Computed values

Compound	Symmetry	Functional	Elastic-constant Debye temperature T<sub>D</sub> [K]	experiment
As<sub>3</sub>MoTa	C2/m	MACE-MPA-0 (machine-learned potential)	359.1	-
B5P2AsSb2	Imm2	PET-OMAD-S+D3(BJ) (machine-learned potential)	592.8	-
NbNi<sub>3</sub>	P6<sub>3</sub>/mmc	HSE06	480.7	-
BaPtZn	P-6m2	PBEsol	173.5	-
InLaScZn	P4<sub>2</sub>/mmc	PBEsol	189.3	-
Cs4Au2AsP	Amm2	HSE06	94.33	-
AgCl<sub>3</sub>Na<sub>2</sub>	I4/mmm	AM05	232.0	-
K2Al2SeSTe2	C2	PBEsol	179.8	-
HfSn<sub>2</sub>Ta<sub>2</sub>Zr	Fmm2	PBEsol	231.1	-
MoN<sub>2</sub>Ti<sub>3</sub>	C2/m	PBEsol	565.1	-
NbRu4CuAl4	Amm2	PBEsol	489.0	-
CuGaZr	Pnma	PBEsol	403.0	-
FeNbTi<sub>2</sub>	Cmmm	r2SCAN	402.0	-
In2Ga2PSb3	Amm2	PBEsol	231.0	-
GeSSc<sub>2</sub>	R-3m	PBEsol	389.5	-
S<sub>4</sub>SnTi	P2<sub>1</sub>/c	PBEsol	368.1	-
Mn<sub>5</sub>RbS<sub>8</sub>	C2/m	SevenNet-l3i5 (machine-learned potential)	277.0	-
CdHgO<sub>6</sub>V<sub>2</sub>	P1	PET-MAD-S 1.6+D3(BJ) (machine-learned potential)	218.7	-
GeRu<sub>4</sub>Si<sub>2</sub>Ti	Pmmm	PBEsol	485.1	-
Co4Cu3Ag3Al4	P-1	MACE-MPA-0 (machine-learned potential)	349.2	-
distrontium cuprate	Immm	PBEsol	446.4	Debye temperature 448 K (orthorhombic chain cuprate, calorimetric, specific heat)
Cu<sub>2</sub>HfMg<sub>2</sub>O<sub>8</sub>Si	C2/m	MACE-MPA-0 (machine-learned potential)	473.5	-
GeHfNb<sub>2</sub>Si<sub>2</sub>Zr<sub>3</sub>	Amm2	PET-MAD-S 1.6 (machine-learned potential)	365.2	-
AuBS<sub>2</sub>	P2<sub>1</sub>	PET-OMat-S (machine-learned potential)	264.7	-